Simulation summary

C3H10Cl2N2O4 in P-1 / r²SCAN+D3(BJ) / calculated band gap E_g 6.06 eV
CrBiI6 in C2, no. 5 / r²SCAN+rVV10 / density 5.425 g/cm³ / avg. NN distance r_NN 2.793 Å / lattice parameter a 7.296 Å / cell length b 12.67 Å / lattice parameter c 7.180 Å / lattice parameter β (conventional cell) 109.4 degrees
Ga4Co8NbTa3 in Pm-3m, no. 221, ↑↓↑↓ spin stacking of (111) planes / MS-B86bl / near-Fermi-level density of states (DOS, window half-width ≈ 0.4 eV) 0.990 states/eV per atom / highest spin moment of any atom 0.524 Bohr magnetons
Hg6S2SeTe3 in C2/m / LDA / near-Fermi-level density of states (DOS, window half-width ≈ 0.4 eV) 0.496 states/eV per atom
pyrite-type PbO2 in Pa-3 / MACE-MPA-0 (machine-learned potential) / formation enthalpy -0.95 eV per atom [experiment: PbO2 (tetragonal, P42/mnm): formation enthalpy = -277.4 kJ/mol, or -0.9584 eV/atom (298 K)]
SnZn2K2Rb2Si in Amm2, no. 38 / vdW-DF-cx / calculated band gap E_g 0.49 eV
GaLi2Ba in R-3m, no. 166 / vdW-DF-C09 (remark: without LO-TO splitting) / highest-frequency Γ mode without LO–TO splitting 361 1/cm
Zn4SnO5 in Immm, no. 71 / r2SCAN / average volume per atom 11.1 Å³/atom
Ga6C3N2 in R-3m, no. 166 / MACE-MPA-0 (machine-learned potential) / formation enthalpy 0.18 eV per atom
SnCr3 in Pm-3n, no. 223 / SevenNet-0 (machine-learned potential) / compression modulus 223 GPa
Hf2CoPd3Ge3 in Amm2 / SOGGA / near-Fermi-level density of states (DOS, window half-width ≈ 0.2 eV) 0.579 states/eV per atom
Fe2Sr3O4I2 in I4/mmm, no. 139 / HSE06 / highest spin moment of any atom 3.739 Bohr magnetons
GaCoU in P-62m, no. 189, ε_biax = +1.6% in the (0001) plane / optB88-vdW+SOC / magnetic moment 0.33 μB per atom [experiment: unstrained GaCoU (P-62m): saturation moment per atom = 0.2167 μB (spontaneous magnetization)]
TaRh2Al5 in I4/mmm, at 6 GPa / HSE06 / near-Fermi-level density of states (DOS, window half-width ≈ 0.2 eV) 0.116 states/eV per atom / G_VRH 115.0 GPa / Hill-averaged Young's modulus 286.7 GPa / C11 328.1 GPa / C12 115.6 GPa / C13 128.0 GPa
Co5Ti3 in Cmmm, no. 65 / PBEsol / average volume per atom 11.8 Å³/atom
AgBaN in C2/c, no. 15, +2.4% [010] uniaxial strain, lateral dimensions fixed / PET-MAD-S 1.6 (machine-learned potential) / energy relative to the unstrained structure 3.368 meV per atom / longitudinal stress in uniaxial tension (+) or compression (−) 1.981 GPa
ZnSnMg2O4 in P2/m, no. 10, 16 GPa / BLYP+D3 / CBM effective mass 0.45 m_0
ZnNi3La2Sb4 in P-4m2, no. 115 / PET-OMat-S (machine-learned potential) (remark: without LO-TO splitting) / highest-frequency Γ mode without LO–TO splitting 222 1/cm
V2SSe3 in Pmn21, no. 31, with the lattice vectors of Sn2SSe3 / rev-vdW-DF2 / magnetic moment 0.37 μB per atom
WHf4N4 in I4/m, no. 87 / BEEF-vdW / near-Fermi-level density of states (DOS, window half-width ≈ 0.2 eV) 0.182 states/eV per atom
AgCuCo6 in Pmm2, no. 25, 5 GPa / HSE06 (remark: doubtful: the cells may be in different spin or electronic states, so their differences needn't come from the stated change) / near-Fermi-level density of states (DOS, window half-width ≈ 0.2 eV) 0.277 states/eV per atom / spin polarization near the Fermi level -21.52 % / highest spin moment of any atom 2.153 Bohr magnetons
BiAgTe2 in R-3m, no. 166, starting from the R-3m structure / LDA / formation enthalpy -0.12 eV per atom
AcLi2NaP2 in P-3m1, no. 164 / WC / calculated E_g^dir 1.117 eV
Ga4As3N in Pm-3m, no. 221 / PET-OMat-S (machine-learned potential) / average volume per atom 17.5 Å³/atom
C34H44 in P-1, no. 2, 4.5 GPa / r²SCAN+rVV10 / average volume per atom 6.6 Å³/atom [experiment: C34H44 (P-1) at ambient pressure: volume = 8.63 Å³/atom (223 K, diffraction)]
WCo4Rh4 in Cm, +2% biaxial strain in the (100) plane, other dimensions held / HSE06 / calculated band gap E_g 0.00 eV
SnTi2PbO6 in Amm2, no. 38 / MVS (remark: doubtful) / orientationally averaged effective hole mass (harmonic average) 0.633 m_0
In3Cu4Mn in P3m1, no. 156 / PBEsol+DMFT / largest long-lived d-shell local moment in the paramagnetic state 3.875 Bohr magnetons / max. instantaneous d moment 3.963 Bohr magnetons
PdTiSc2 in P4/mmm, no. 123, with the lattice vectors of Sc2ZrPd / MS0 (remark: doubtful) / near-Fermi-level density of states (DOS, window half-width ≈ 0.2 eV) 1.335 states/eV per atom / mean carrier speed at the Fermi energy 2.351 10⁵ m/s
BaZnO2 in P3121 / SevenNet-0 (machine-learned potential) / average volume per atom 17.6 Å³/atom [experiment: volume = 17.00 Å³/atom (diffraction)]
NiSc2Si4 in Ibam, no. 72 / SevenNet-l3i5 (machine-learned potential) / formation enthalpy -0.47 eV per atom
AlAgIBr3 in P1, no. 1 / HSE06 / CBM effective mass 0.39 m_0